PET-OMat-S (machine-learned potential) predicts that Mn2Fe3 (Fmmm) has an enthalpy of formation of 0.03 eV/atom.
DFT (r2SCAN) predicts that Ca3AsF3 (P21/m) has an enthalpy of formation of -3.07 eV/atom.
DFT-PBEsol gives Ga2STe2 (Imm2) (at 4 GPa) a lowest optical phonon frequency at Γ (imaginary shown as negative) of 58.48 cm^-1.
PET-MAD-S 1.6 (machine-learned potential) gives Mg2Zn3Se4Te (R3m) an incompressibility of 50 GPa.
DFT (r2SCAN) predicts that Zn2STe (P-4m2) (uniaxial strain ε = -1.6% along [001]) has an average transverse strain of 0.545 %.
hybrid DFT (HSE06) predicts that Ba2PbF6 (Immm) (+1.6% biaxial strain in the (010) plane) has a calculated Eg of 6.26 eV.
DFT (r2SCAN) gives brookite (titania) (uniaxial strain ∥ [001]: +1.6%, transverse dimensions constant) a static relative permittivity of 68.4. Experimentally, unstrained TiO2 (brookite, Pbca) has a static permittivity of 78 (298 K, at 1 MHz).
EAM (force field) predicts that Ti3CuAl2 (P4/mmm) has an incompressibility of 81 GPa.
DFT-PBEsol gives lutetium orthoniobate (Cmc21) an incompressibility of 102 GPa.
PET-OMat-S (machine-learned potential) predicts that AgCuMnSiTe4 (I-4) has a Hill-averaged shear modulus GH of 16.73 GPa, a polycrystalline Young's modulus (Hill) of 44.71 GPa, an elastic constant C11 of 59.83 GPa, an elastic constant C12 of 40.14 GPa, an elastic constant C13 of 37.61 GPa and an elastic constant C33 of 59.04 GPa.
hybrid DFT (HSE06) gives NbIrPb (F-43m) a cell volume per atom of 20.4 Å³ per atom.
r2SCAN+rVV10 gives SrCu3Zn2 (P6/mmm) an average DOS within approximately ±0.2 eV of the Fermi level of 0.319 states/eV per atom.
DFT (r2SCAN) gives zinc aluminum selenide (P-42m) a calculated min. direct gap of 2.681 eV. When ZnAl2Se4 (I-4) is measured, the band gap is 3.52 eV (13 K, optical energy gap).
rVV10 predicts that MoTlOCl4 (C2) has a cell volume per atom of 23.9 Å³ per atom.
DFT (r2SCAN) predicts that calcium sulphide (P63/mmc) (uniaxial strain ε = -1% along [11-20]) has a cell volume per atom of 23.4 Å³ per atom. Measurements on unstrained CaS (Fm-3m) find a volume of 23.03 Å³/atom (diffraction).
DFT-PBEsol predicts that MgSn4Se5 (R-3m) ((0001) in-plane biaxial strain of -1%) has an average DOS within approximately ±0.2 eV of the Fermi level of 0.056 states/eV per atom, a ΔE vs. the undeformed cell of 1.264 meV/atom and a mean biaxial stress (tension positive) of -0.741 GPa.